| Formula | Space group | Case | experimental value | Functional | Remark | Result |
|---|---|---|---|---|---|---|
| TlHSnF6 | P1, #1 | - | - | DFT (PBEsol) | doubtful | lattice parameter b 5.473 angstrom; unit-cell parameter c 5.900 angstrom |
| Cu2SOH2 | Pmn21, #31 | - | - | DFT (PBEsol) | doubtful | lattice parameter b 5.109 angstrom; unit-cell parameter c 5.741 angstrom |
| Cd3Ag | Cmmm, #65 | - | - | DFT (r2SCAN) | - | lattice parameter b 8.575 angstrom; theoretical density 9.248 g/cm³; mean bond length at the Cd site for 12-fold coordination 3.047 angstrom |
| GaCl | Cmcm | - | - | rVV10 | doubtful | lattice parameter b 11.26 angstrom |
| PtAlF6 | C2/m, #12 | - | - | r2SCAN+rVV10 | doubtful: two programs disagree under rVV10 | lattice parameter b 8.177 angstrom |
| B19 AuCd | - | - | a = 4.766, b = 3.151, c = 4.859 Å (on the paper's own axes) | DFT (PBEsol) | doubtful | lattice parameter b 3.071 angstrom; unit-cell parameter c 4.983 angstrom |
| ordered AuIn0.5Al0.5SSe | C2, #5 | (010)-plane biaxial strain: -2% | - | DFT (r2SCAN) | doubtful: two programs disagree under PBEsol | lattice parameter b 12.00 angstrom; unit-cell parameter c 5.572 angstrom; d_min(Au–first shell) 2.301 angstrom; longest Au bond length in the first coordination shell 2.415 angstrom; lattice strain perpendicular to the (010) planes 2.347 % |
| CaV2O6 | C2/m | -3% biaxial strain in the (001) plane | CaV2O6 (C2/m): a = 10.049, b = 3.671, c = 7.033 Å (powder XRD, on the paper's own axes) | DFT (r2SCAN) | - | lattice parameter b 3.526 angstrom; unit-cell parameter c 7.311 angstrom; theoretical density 3.198 g/cm³; average distance from each atom to its closest neighbor 1.767 angstrom; d_min(O–first shell) 1.620 angstrom; longest O bond length in the first coordination shell 2.028 angstrom |
| O | Cmcm, #63 | under an applied pressure of 3 GPa | O2 (solid) at ambient pressure: density = 1.542 g/cm³ (4.2 K) | r2SCAN+D3(BJ) | - | lattice parameter b 3.873 angstrom; unit-cell parameter c 2.965 angstrom; theoretical density 2.607 g/cm³ |
| orthorhombic InS | - | - | a = 4.443, b = 10.642, c = 3.94 Å (diffraction, on the paper's own axes), density = 5.18 g/cm³ | DFT (PBEsol) | - | lattice parameter b 10.67 angstrom; unit-cell parameter c 3.947 angstrom; theoretical density 5.307 g/cm³; average distance from each atom to its closest neighbor 2.514 angstrom |
| GeSbF5 | C2/c, #15 | - | - | DFT (r2SCAN) | doubtful: two programs disagree under PBEsol | lattice parameter b 7.292 angstrom |
| HfAuAl | Amm2, #38 | - | - | DFT (r2SCAN) | doubtful: the cells may differ in a second way, such as a distortion that only some of them made, so their differences needn't come from the stated change | lattice parameter b 4.417 angstrom; unit-cell parameter c 7.655 angstrom; average distance from each atom to its closest neighbor 2.703 angstrom |